{"formula": "AuInSi", "sg": "I4mm", "xc": "DFT (PBEsol)", "formation energy [eV/atom]": 0.14}
{"formula": "CdMg4SSe4", "sg": "No. 44", "xc": "DFT (PBEsol)", "transverse speed of sound in a polycrystal [km/s]": 2.077, "elastic Debye temperature [K]": 235.6}
{"formula": "TaVN2", "sg": "No. 44", "case": "uniaxial strain ε = -4.5% along [010]", "xc": "DFT (PBEsol)", "energy relative to the unstrained cell [meV/atom]": 54.97, "uniaxial stress, positive in tension [GPa]": -41.27}
{"formula": "FeNiS4", "sg": "No. 10", "case": "uniaxial strain ε = +0.5% along [100]", "xc": "DFT-LDA", "lattice constant a [Å]": 4.467, "lattice constant b [Å]": 3.381, "lattice constant c [Å]": 5.358, "density [g/cm³]": 4.983, "mean distance to the nearest neighbour [Å]": 2.185, "shortest distance from S to its first shell of neighbours [Å]": 2.113}
{"formula": "BiFe2AlO6", "sg": "No. 146", "case": "(0001) in-plane biaxial strain of -3%", "xc": "MACE-MPA-0 (machine-learned potential)", "volume [Å³/atom]": 11.2}
{"formula": "VGeSi", "sg": "No. 107", "xc": "SevenNet-0 (machine-learned potential)", "remark": "without LO-TO splitting", "highest zone-center phonon [cm-1]": 293}
{"formula": "antiperovskite Ca3BiN", "case": "using the Ca3AuN cell parameters", "xc": "DFT (PBEsol)", "bulk modulus [GPa]": 72}
{"formula": "TaNb2CO2", "sg": "Cm", "case": "on the lattice of TaNb2CN2", "xc": "AM05", "calculated band gap [eV]": 0.00}
{"formula": "hexagonal CsMgCl3", "sg": "No. 194", "xc": "DFT (PBE)", "lattice constant a [Å]": 7.447, "lattice constant c [Å]": 6.259, "density [g/cm³]": 2.912, "mean distance to the nearest neighbour [Å]": 2.760, "shortest distance from Cl to its first shell of neighbours [Å]": 2.518, "longest distance from Cl to its first shell of neighbours [Å]": 2.518, "expt.": "a = 7.269, c = 6.187 Å (hexagonal, CsNiCl3 type, single crystal, X-ray diffraction), density = 3.07 g/cm³ (hexagonal, CsNiCl3 type, single crystal, directly measured density)"}
{"formula": "SiC", "sg": "P63/mmc", "case": "at 4 GPa", "xc": "GFN1-xTB (tight binding)", "volume [Å³/atom]": 13.5, "expt.": "SiC (R3m) at ambient pressure: volume = 10.36 Å³/atom (diffraction)"}
{"formula": "Nb2S5", "sg": "P2/m", "case": "at 4 GPa", "xc": "PET-OMat-S (machine-learned potential)", "volume [Å³/atom]": 23.1}
{"formula": "Pb2HfTiO6", "sg": "I4mm", "xc": "r2SCAN meta-GGA", "lattice constant a [Å]": 5.672, "lattice constant c [Å]": 8.317, "density [g/cm³]": 9.145, "mean distance to the nearest neighbour [Å]": 2.051, "shortest distance from O to its first shell of neighbours [Å]": 1.821, "longest distance from O to its first shell of neighbours [Å]": 2.207}